Experiment gives Fe2Mo3O8 (P63mc) a band gap of 1.08 eV (300 K, ellipsometry).
Task: estimate the TASK result for kamiokite (Fe2Mo3O8) (after r2SCAN+U structural relaxation).
Answer: calculated band-gap energy 0.16 eV

In experiments on Pb2Nb2O3(SeO3)4 (monoclinic), the band gap is 3.15 eV.
Q: What does r²SCAN0 give for Pb2Nb2O3(SeO3)4 (C2/c) (structure relaxed at the r²SCAN level)?
A: The calculated band-gap energy is 4.83 eV.

Q: What does LDA give for BaGd2ZnO5 (Pnma)?
A: The calculated band-gap energy is 2.63 eV.

Task: estimate the BEEF-vdW result for Mg2Pb (Fm-3m).
Answer: calculated band-gap energy 0.00 eV

As measured, RbSb (P212121) has a band gap of 0.88 eV.
Task: estimate the vdW-DF-cx result for RbSb (P212121).
Answer: calculated band-gap energy 0.63 eV

Experimentally, In2O3 (Ia-3) has a band gap of 2.8 eV (cubic).
Q: What does SCAN give for bixbyite In2O3 (Ia-3)?
A: The calculated band-gap energy is 1.59 eV.

Experimentally, LiIO3 (P63) has a band gap of 4.0 eV (room-temperature experimental gap).
Task: estimate the r²SCANh result for LiIO3 (P63).
Answer: calculated band-gap energy 5.19 eV

Q: What does revTPSS give for CuH (P63mc)?
A: The calculated band-gap energy is 0.68 eV.

In experiments on LuMnO3 (P63cm), the band gap is 1.1 eV (single crystal, onset of optical conductivity).
Task: estimate the PBE0 result for LuMnO3 (P63cm).
Answer: calculated band-gap energy 3.44 eV

In experiments on CsGeI3 (R3m), the band gap is 1.63 eV.
Task: estimate the optB86b-vdW result for CsGeI3 (R3m).
Answer: calculated band-gap energy 0.73 eV

Experimentally, Bi4Ge3O12 (I-43d) has a band gap of 4.1 eV (eulytite, 298 K, approximate).
Q: What does DD-RSH-CAM with spin-orbit coupling give for BGO (Bi4Ge3O12) (structure relaxed at the r²SCAN level)?
A: The calculated band-gap energy is 5.64 eV.

In the lab, YbSe (Fm-3m) shows an optical gap of 1.5 eV (optical absorption).
Q: What does HISS give for rock salt YbSe (at the r2SCAN+rVV10 geometry)?
A: The calculated band-gap energy is 1.29 eV.

Task: estimate the HLE17 result for Li2ZnGe (F-43m) (structure relaxed at the r²SCAN level).
Answer: calculated band-gap energy 0.26 eV

Measurements on CsCeCdSe3 (Cmcm) find a band gap of 2.4 eV (orthorhombic).
Q: What does SCAN give for CsCeCdSe3 (Cmcm)?
A: The calculated band-gap energy is 0.25 eV.

Task: estimate the HSE06, corrected for spin-orbit coupling result for Bi6Cu3S10I (Pnma).
Answer: calculated band-gap energy 1.08 eV

When AgInTe2 (I-42d) is measured, the band gap is 1.0 eV (approximate).
Task: estimate the BEEF-vdW result for AgInTe2 (I-42d).
Answer: calculated band-gap energy 0.06 eV